Calculated properties

In5P2As2Sb (Cm), -0.8% strain applied along the [100] axis / DFT-r2SCAN (remark: without LO-TO splitting) / top optical phonon 314 cm-1
CsRb3Pd2H8 (P-4) / MACE-MPA-0 (machine-learned potential) / transverse speed of sound in a polycrystal 1.323 km/s / elastic Debye temperature 157.3 K
LaScS2 (P4/mmm) / rev-vdW-DF2 / volume 21.9 Å³/atom
Ru3ZnGa2 (P4/mmm) / PET-OMat-S (machine-learned potential) (remark: without LO-TO splitting) / top optical phonon 222 cm-1
Rh10SnPb (C2/m) / DFT-HSE06 / energy of formation -0.14 eV/atom
HfRhNiCu (Pmmm), ε_biax = -0.8% in the (001) plane / DFT-PBEsol / density of states within about 0.2 eV of the Fermi level 0.299 states/eV per atom / mean Fermi velocity 2.831 10⁵ m/s / energy relative to the unstrained cell 1.717 meV/atom / mean in-plane stress, positive in tension -2.599 GPa
ZnCu3O4 (Pmm2) / MS-PBEl (remark: doubtful: it includes the strain energy of another functional's geometry) / energy of formation -0.60 eV/atom
TaCrIr10 (C2/m) / DFT (LDA) / net moment 0.05 μB/atom
NbWSSe3 (P3m1), at 2 GPa / rev-vdW-DF2 / calculated band gap 0.00 eV
RbGaGeCl6 (P312) / MACE-MPA-0 (machine-learned potential) / shear modulus (Hill average) 4.83 GPa / Young's modulus (Hill average) 13.03 GPa / elastic constant C11 29.16 GPa / elastic constant C12 19.83 GPa / elastic constant C13 8.96 GPa / elastic constant C33 13.32 GPa
nickel monosilicide (NiSi) (Pmmn) / DFT-r2SCAN / volume 11.3 Å³/atom; vs observed: NiSi (Pnma): volume = 12.10 Å³/atom (diffraction)
Ga3B2As4Sb (R3m) / rev-vdW-DF2 / calculated band gap 0.00 eV
Cd3HgSeTe3 (Pmm2) / DFT-r2SCAN / calculated smallest direct gap 0.564 eV
Sr2Ca4P3At3 (C2/m) / DFT-PBEsol / mean electronic relative permittivity 6.553 / long-wavelength refractive index (mean over directions) 2.560
wolframite-type MgMoO4 (P2/c) / optB86b-vdW / mean electron mass 1.82 m_e
Sn3GeSi6 (R3m), [0001]–[11-20] shear strain: +2.25% / DFT-PBEsol / energy relative to the unstrained cell 1.400 meV/atom / shear stress 0.827 GPa